First-principles data

Compound & Space group & Case & Theory & Remark & Result & expt. \\
\hline
2H-MoTe$_{2}$ & - & strained +1.2% in shear between [11-20] and [0001] & SCAN & - & calculated minimum direct energy gap 1.091 eV & unstrained MoTe2 (P63/mmc): smallest direct gap 1.03 eV (room-temperature photoluminescence) \\
In2SiGeO6 & P31m & - & hybrid DFT (HSE06) & - & bulk modulus B 122 GPa & - \\
MgZnO$_{2}$ & I4$_{1}$/amd & uniaxial strain ∥ [001]: -2.4% & HSE12s & - & calculated energy gap 4.40 eV & Mg0.5Zn0.5O (alloy): band gap 4.5 eV (film, metastable solid solution) \\
NaZr$_{2}$BiTe$_{2}$ & R-3m & - & MACE-MPA-0 (machine-learned potential) & - & cell volume per atom 28.2 Å3/atom & - \\
Zr$_{2}$TiN & Immm & - & DFT (r2SCAN) & - & resistivity ρ at 300 K 35.1 μΩ cm & - \\
chalcopyrite CdGeP$_{2}$ & - & +1% equibiaxial strain in (001), other strain components zero & DFT (r2SCAN) & - & energy difference ΔE with respect to the unstrained lattice 2.274 meV atom⁻¹; average in-plane normal stress (+ tensile, − compressive) 1.587 GPa & - \\
CuPbGeAs$_{3}$ & P1 & - & MACE-MPA-0 (machine-learned potential) & - & bulk modulus B 50 GPa & - \\
Y3ScO & Pm-3m & - & optB86b-vdW & - & density of states N(E) averaged over approximately E$_{F}$ ± 0.2 eV 1.196 states/eV per atom & - \\
Y$_{3}$Au$_{2}$Si & P4/mmm & - & DFT (PBEsol) & - & density of states N(E) averaged over approximately E$_{F}$ ± 0.2 eV 0.713 states/eV per atom; directionally averaged bare plasma frequency 4.109 eV; basal-plane Drude plasma energy ħω_p 4.347 eV; Drude plasma energy ħω_p along the c axis 3.588 eV; bulk resistivity × MFP, directional mean 15.13 10⁻¹⁶ Ω m²; ab-plane ρ × λ 13.35 10⁻¹⁶ Ω m² & - \\
BaPdSi$_{2}$ & R-3m & - & DFT (r2SCAN) & - & density ρ 5.513 g cm⁻³; ⟨d$_{NN}$⟩ 2.711 Å; lattice constant a 4.167 Å; c lattice constant 18.03 Å; average Pd-site bond length (6 nearest neighbors) 2.498 Å & - \\
YIn$_{2}$Ga$_{2}$ & I4/mmm & - & hybrid DFT (HSE06) & - & lowest optical-branch frequency at the BZ center (negative for an imaginary mode) -50.83 cm-1 & - \\
Mn$_{2}$GeSiAs$_{4}$ & I-4 & - & LAK & not the ground state; doubtful: it includes the strain energy of another functional's geometry & formation enthalpy -0.20 eV per atom & - \\
CdMgSSe & P3m1 & - & hybrid DFT (HSE06) & - & calculated minimum direct energy gap 2.251 eV & - \\
TaNi2 & Cmmm & - & hybrid DFT (HSE06) & - & calculated energy gap 0.00 eV & - \\
In$_{2}$GaAlSb$_{2}$As$_{2}$ & P1 & - & HISS+SOC & - & hole eff. mass (directional harmonic avg.) 0.129 m_0; frequency of the highest optical mode at Γ in the computed cell 350.5 cm-1 & - \\
Nb$_{2}$Ge & P4/nmm & - & hybrid DFT (HSE06) & - & cell volume per atom 17.0 Å3/atom & - \\